Computed values

Calculations on SrHg in #221 with LDA yield a mean atomic volume of 29 Å³/atom. In the lab, SrHg (Pm-3m) shows a volume of 30.16 Å³/atom (diffraction). With PBEsol, we obtain for keatite (SiO₂) a mean atomic volume of 15 Å³/atom. In the lab, it shows a volume of 13.34 Å³/atom (diffraction).